compound & symmetry & system & method & remark & result & measured \\
\hline
rhombohedral Cr$_{3}$MgSe$_{8}$V & #160 & at the lattice parameters of MgCr$_{3}$VS$_{8}$ & DFT-HSE06 & - & calculated energy gap 0.27 eV & - \\
rhombohedral ordered In$_{0.8}$Al$_{0.2}$P$_{0.8}$Sb$_{0.2}$ & #160 & [0001] axis strained uniaxially by -0.5% & DFT-PBEsol & - & energy relative to the unstrained structure 0.213 meV atom⁻¹; uniaxial stress σ (positive in tension) -0.513 GPa & - \\
tetragonal AlBiCu$_{2}$Se$_{4}$ & #121 & - & DFT (LDA) & doubtful: the gap is so narrow that the bands may be crossed or inverted & calculated minimum direct band gap 0.499 eV & - \\
NiAs-type scandium monotelluride & - & strained +0.75% in shear between [1$\bar{1}$00] and [11$\bar{2}$0] & MS0 & - & calculated energy gap 0.00 eV & - \\
tetragonal AgLiSc$_{2}$Se$_{4}$ & #82 & - & HISS & - & Debye temperature from elastic constants 178.1 K & - \\
trigonal Ca$_{3}$Cu$_{2}$Hg$_{2}$P$_{4}$ & #164 & - & r2SCAN0 & - & average volume per atom 20.2 Å³ per atom & - \\
tetragonal Pt$_{3}$Rh$_{5}$ & #119 & - & MACE-MPA-0 (machine-learned potential) & - & average volume per atom 14.6 Å³ per atom & - \\
triclinic C$_{6}$H$_{6}$N$_{4}$O$_{2}$ & #2 & - & r2SCAN+D3(BJ)-ATM & - & average volume per atom 9.1 Å³ per atom & volume 9.31 Å³/atom (153 K, diffraction) \\
rhombohedral Co$_{7}$Ir$_{2}$Y$_{3}$ & #166 & - & PBEsol+DMFT & - & largest persistent d-electron local moment in the paramagnet 0.586 μB; maximum instantaneous local moment of a d shell 1.532 μB; m*/m$_{band}$ 1.580 & - \\
tetragonal FeMnNiPt$_{3}$ & #99 & external pressure of 2 GPa & DFT-r2SCAN & not the ground state & net spin moment 1.48 Bohr magnetons per atom & - \\
monoclinic Ba$_{2}$HfSe$_{4}$ & #11 & strained +3.38% in shear between [100] and [010] & DFT-HSE06 & - & electron effective mass m* 0.61 m_0 & - \\
NbMoN2 & P-6m2 & - & TM & - & DOS within ~0.2 eV of E$_{F}$ 0.461 states/eV per atom; average Fermi velocity 4.765 10⁵ m/s & - \\